DFT results

## trigonal tungsten sulfoselenide in No. 150
HSE06 results
theoretical energy band gap: 1.63 eV
measured: WSeS (P3m1): optical gap = 1.89 eV (film, 1 layer, 4 K, reflectance contrast and photoluminescence)